Calculated properties

ZrSi (Cmmm)
functional: PBEsol
average DOS within approximately ±0.2 eV of the Fermi level: 0.460 states/eV per atom

Co$_{3}$Te$_{4}$ (Fd-3m)
functional: PBE
crystallographic density D$_{x}$: 7.748 g/cm³
mean nearest-neighbor separation: 2.464 angstrom
a: 10.56 angstrom
average Te-site bond length (4 nearest neighbors): 2.529 angstrom

Ag5Cl4Br (C2/m)
functional: PBEsol
remark: without LO-TO splitting
ω$_{max}$(Γ): 188 cm⁻¹

HfTa$_{2}$V$_{4}$N$_{7}$ (C2/m)
functional: r²SCAN
volume: 9.9 Å³/atom

1T-HfSe$_{2}$ (P-3m1), +3% shear strain between [11-20] and [0001]
functional: PBE+D3(BJ)
mean nearest-neighbor separation: 2.664 angstrom
shortest Se nearest-neighbour distance: 2.664 angstrom
longest center-to-vertex distance in the Se coordination polyhedron: 2.668 angstrom

Mn$_{2}$Fe$_{2}$PdNi$_{3}$ (Pmmm), -0.75% uniaxial strain along [010]
functional: PBE
longest center-to-vertex distance in the Ni coordination polyhedron: 2.688 angstrom
average transverse strain: 0.280 %

K$_{2}$TeO$_{3}$ (P-3), -4.5% biaxial strain in the (0001) plane
functional: PBEsol
volume: 18.7 Å³/atom
lab value: unstrained K2TeO3 (P-3): volume = 20.11 Å³/atom (diffraction)

NbSnS2Se2, sheet
functional: PBE
electron work function: 5.52 eV

CuPt-type In$_{0.5}$Al$_{0.5}$P
functional: r²SCAN
m$_{h}$* (harmonic average over directions): 0.286 mₑ

2H-SnS2 (P-3m1)
functional: GW (G₀W₀@LDA)
calculated smallest direct gap: 2.570 eV
lab value: smallest direct gap = 2.88 eV (optical measurement)

NbWSe$_{4}$, free-standing 2D crystal, +1% biaxial strain in its plane
functional: PBE
electron work function: 5.37 eV

In$_{2}$Al$_{4}$N$_{5}$Sb (P3m1), +2% biaxial strain in the (0001) plane
functional: rev-vdW-DF2
volume: 15.1 Å³/atom

TiAl (P-6m2)
functional: LDA (VWN)
average DOS within approximately ±0.2 eV of the Fermi level: 1.301 states/eV per atom
Fermi-surface average of v$_{F}$: 2.850 10⁵ m/s

WMoS$_{2}$Se$_{2}$ (P-6m2), -1.5% biaxial strain in the (0001) plane
functional: GFN1-xTB (tight binding)
remark: doubtful: it relaxed to a cell whose proportions differ from the given one's by over 8%
volume: 17.7 Å³/atom

zinc blende AlP
functional: MACE-MPA-0 (machine-learned potential)
volume: 20.7 Å³/atom

CdPbSn (Fmmm)
functional: LDA
ΔE$_{f}$: 0.05 eV atom⁻¹

bcc Cr
functional: r²SCAN
bulk modulus K: 285 GPa
lab value: bulk modulus = 160.3 GPa (293 K)

ZrTiNb4N6 (C2), -0.8% biaxial strain in the (001) plane
functional: r²SCAN
average DOS within approximately ±0.4 eV of the Fermi level: 0.352 states/eV per atom
strain energy: 2.040 meV atom⁻¹
average in-plane stress (tensile positive): -3.743 GPa

HfMn (Pm-3m)
functional: AM05
remark: doubtful: the cell isn't fully relaxed
volume: 15.2 Å³/atom

CuZnTlSb2 (Pmmm)
functional: PBE
volume: 25.9 Å³/atom

AlIn2N3 (P3m1)
functional: MACE-MPA-0 (machine-learned potential)
remark: doubtful: it includes the strain energy of another functional's geometry
ΔE$_{f}$: -0.16 eV atom⁻¹

Zr$_{5}$Al$_{2}$C$_{3}$ (R-3m), -2.4% uniaxial strain along [0001], other dimensions held
functional: PET-OMAD-S (machine-learned potential)
strain energy: 6.011 meV atom⁻¹
uniaxial stress (tension positive): -5.338 GPa

In5PAs4 (Cm), -1.5% biaxial strain in the (001) plane
functional: GFN1-xTB (tight binding)
volume: 27.4 Å³/atom

GeSiN2O (Cm)
functional: r²SCAN
frequency of the lowest Γ-point optical mode (negative values denote imaginary frequencies): 216.2 cm⁻¹

cubic PbHfO$_{3}$ (Pm-3m)
functional: PBE
a: 4.156 angstrom
crystallographic density D$_{x}$: 10.03 g/cm³
mean nearest-neighbor separation: 2.250 angstrom

WMoSe$_{2}$Te$_{2}$ (P2$_{1}$/m), +1.6% biaxial strain in the (001) plane
functional: PBE+D3(BJ)
average DOS within approximately ±0.4 eV of the Fermi level: 0.323 states/eV per atom
strain energy: 5.730 meV atom⁻¹
average in-plane stress (tensile positive): 2.515 GPa

NiCuIn$_{4}$ (I422)
functional: WC
ΔE$_{f}$: -0.03 eV atom⁻¹

wurtzite GaAs
functional: PBEsol
volume: 22.7 Å³/atom
lab value: GaAs (F-43m): volume = 22.59 Å³/atom (diffraction)

BaPd$_{2}$P$_{2}$ (P4/mmm)
functional: vdW-DF-C09
remark: doubtful
average DOS within approximately ±0.2 eV of the Fermi level: 0.355 states/eV per atom

VNbC$_{2}$ (P-6m2), at 15 GPa
functional: r²SCAN
calculated energy gap: 0.00 eV

Ru, +2% biaxial strain in the (0001) plane
functional: PBEsol
frequency of the lowest Γ-point optical mode (negative values denote imaginary frequencies): 204.6 cm⁻¹

Ge$_{2}$BiSb$_{3}$Te$_{8}$, free-standing 2D crystal
functional: PW91
remark: doubtful
VBM depth below vacuum: 4.60 eV